[WC] RhSn₂ in I4/mcm, Zr_Rh center, 1 out of 8: density of states within about 0.4 eV of the Fermi level = 0.440 states/eV per atom
[GGA-PBEsol] BeZn₂Te₃ (112̄0) surface in P3m1, 8.4 Å thin film: ionization potential = 5.25 eV
[PET-OMat-S (machine-learned potential)] MgCrF6 in P312, (11-20) surface, 7.2 Å film: surface energy = 0.82 J/m2
[HSE06] Sc2Bi2Sb2Te9, neutral Sb-on-Te antisite (site 8 of 9) in a sheet, 30-atom cell, from the pure elements (remark: doubtful: it includes the strain energy of another functional's geometry): formation energy = 1.13 eV
[r²SCAN] triclinic CaGe₂O₅, Na_Ge center (site 1 of 3), 1 out of 8 (remark: doubtful: two programs disagree under PBEsol): largest spin moment on one atom = 0.753 μB
[MACE-MPA-0+D3(BJ) (machine-learned potential)] WMoSe₂Te₂ in Cm: bulk modulus = 49 GPa
[BEEF-vdW] SrCu₃Ge₂ in P6₃/mmc, Ni_Cu center (7-fold site), 1 out of 18: density of states within about 0.4 eV of the Fermi level = 0.399 states/eV per atom
[sX-LDA] beta-Ni₂P₂O₇ (remark: not the ground state): calculated band gap = 6.61 eV
[HSE06] Zr₆RuSe₂ in P6̄2m: calculated band gap = 0.00 eV
[HISS+SOC] stannite Cu₂CdSnSe₄ in I4̄2m (remark: doubtful): calculated widest gap near the Fermi level = 0.922 eV [expt.: band gap = 0.89 eV]
[r2SCAN+D4] Cu₂In (0 0 1) surface in Cmcm, 4.3 Å thin film (remark: doubtful): density of states within about 0.2 eV of the Fermi level = 0.452 states/eV per atom
[HSE06] NiAl5, (110) film, about 8 Å thick: calculated band gap = 0.00 eV
[r²SCAN] Zr4CN2O in Cmmm: mean distance from N to its 6 nearest neighbours = 2.314 Å
[GGA-PBEsol] orthorhombic MgSiN₂, Ir_Si center, 1 out of 8: net spin moment of the cell = 1 μB, largest spin moment on one atom = 0.350 μB
[r²SCAN] BaNi₂Ge in R3̄m: density of states within about 0.4 eV of the Fermi level = 0.650 states/eV per atom
[r²SCAN] Au4Ag4Sn in I4/mmm, (110) surface, 12.6 Å film: surface energy = 1.10 J/m2
[r²SCAN] Ta₅Au in Cmmm: density of states within about 0.4 eV of the Fermi level = 0.869 states/eV per atom
[LDA] Ca2BiO4 in Fd-3m, neutral O vacancy, 56-atom cell: density of states within about 0.4 eV of the Fermi level = 0.292 states/eV per atom
[GFN1-xTB (tight binding)] Sn6SiGe3 in Imm2: volume = 28.6 Å³/atom
[HSE03] CaMg₅Al₂ in C2/m: density of states within about 0.4 eV of the Fermi level = 0.318 states/eV per atom
[r²SCAN] Sr3In2P4 in Pnnm, (001) surface, 4.3 Å film: calculated band gap = 1.24 eV
[GGA-PBEsol] Sr₂AgGeSi₂ in Fmmm, Oᵢ⁰ center, 24-atom supercell (remark: doubtful: the average over energy may be far from the value at the Fermi level itself, and can even change the other way): density of states within about 0.4 eV of the Fermi level = 0.267 states/eV per atom
[r²SCAN] PdAu₃Cu₄Sn₄ in I4mm: density = 11.10 g/cm³, mean distance to the nearest neighbour = 2.707 Å, lattice constant a = 5.720 Å, lattice constant c = 13.04 Å, mean distance from Pd to its 9 nearest neighbours = 2.758 Å, mean distance from Au to its 9 nearest neighbours = 2.782 Å
[mBEEF] Sc₃Hf₃MnBi₂ in P6̄2m, Va_Hf⁰ center, 27-atom supercell: density of states within about 0.4 eV of the Fermi level = 0.753 states/eV per atom, spin polarisation near the Fermi level = 12.67 %, net spin moment of the cell = 4.004 μB, largest spin moment on one atom = 2.676 μB